Q: What does PBEsol+SOC give for rock-salt SnSe (Fm-3m)?
A: The mean atomic volume is 26.3 A^3/atom.
In the lab, SnSe (Fm-3m) shows a volume of 27.27 Å³/atom (diffraction).

Q: What does r²SCAN+rVV10 give for B2O3 (R-3c) (+1% biaxial strain in the (0001) plane)?
A: The ε⊥ (normal to the (0001) plane) is 0.219 %.

Q: What does GGA-PBE give for MnFeB8 (P2/m) (remark: doubtful)?
A: The mean density of states in a window of roughly ±0.2 eV centred on EF is 0.190 states/eV per atom and the spin polarization near the Fermi level is -12.38 %.

Q: What does GGA-PBE give for MnFe3Co2Ni2 (Fmmm) (under biaxial strain of +2% in the (001) plane)?
A: The mean atomic volume is 12.0 A^3/atom.

Q: What does GGA-PBEsol give for InGaO3 (Cm)?
A: The minimum distance from Ga to its nearest neighbors is 1.873 Å and the distance from Ga to its farthest first-shell neighbor is 2.095 Å.

Q: What does GGA-PBEsol give for In2GaAlSb4 (Pm) (remark: doubtful: the gap is so narrow that the bands may be crossed or inverted)?
A: The calculated minimum direct band gap is 0.049 eV.

Task: estimate the GGA-PBE result for Sc5N4P (I4/m) (+2.25% biaxial strain in the (001) plane, other dimensions held).
Answer: mean density of states in a window of roughly ±0.2 eV centred on EF 0.059 states/eV per atom and ⟨σ∥⟩ (tension positive) 8.209 GPa

Q: What does SevenNet-l3i5 (machine-learned potential) give for PbGe (P63mc)?
A: The Voigt–Reuss–Hill shear modulus is 4.13 GPa, the E_VRH is 11.91 GPa, the elastic stiffness constant C11 is 39.66 GPa, the elastic stiffness constant C12 is 30.07 GPa, the elastic stiffness constant C13 is 31.43 GPa and the elastic stiffness constant C33 is 36.30 GPa.

Q: What does vdW-DF-cx give for NiAg2Cu4 (I4mm) (at 16 GPa)?
A: The mean density of states in a window of roughly ±0.2 eV centred on EF is 0.318 states/eV per atom.

Q: What does LDA give for BiSeI (Pnma) (remark: doubtful)?
A: The hole conductivity effective mass (directional harmonic mean) is 0.546 m₀.

Q: What does GGA-PBEsol give for TiTaMoCo9 (P4mm)?
A: The crystal density is 10.59 g/cc, the mean distance to the closest neighbouring atom is 2.483 Å, the unit-cell parameter a is 3.551 Å, the lattice parameter c is 10.64 Å and the average nearest-neighbor distance at the 12-coordinate Mo site is 2.492 Å.

Task: estimate the MACE-MPA-0 (machine-learned potential) result for Mn5S4Se (R3m) (remark: without LO-TO splitting).
Answer: highest optical phonon frequency at Γ 265 cm⁻¹

Q: What does GGA-PBEsol give for TiTa2Si6 (C222) (-3% [010] uniaxial strain)?
A: The mean density of states in a window of roughly ±0.2 eV centred on EF is 0.229 states/eV per atom, the E_strained − E_unstrained is 15.67 meV/atom and the uniaxial stress σ (positive in tension) is -12.11 GPa.

Q: What does GGA-PBE give for FePtNi2 (Pmm2) (under biaxial strain of -1.5% in the (001) plane)?
A: The magnetic moment per atom is 1.19 μB/atom.

Q: What does GGA-PBEsol give for rock-salt CrN (Fm-3m) (remark: not the ground state)?
A: The bulk elastic modulus is 209 GPa.
In experiments on CrN (Fm-3m), the bulk modulus is 257 GPa (powder, 300 K, synchrotron X-ray diffraction in a large-volume press).

Task: estimate the GGA-PBE result for PtNiCu2Al4 (Pmmm) (+2% biaxial strain in the (001) plane).
Answer: mean density of states in a window of roughly ±0.2 eV centred on EF 0.242 states/eV per atom, E_strained − E_unstrained 3.632 meV/atom and ⟨σ∥⟩ (tension positive) 2.399 GPa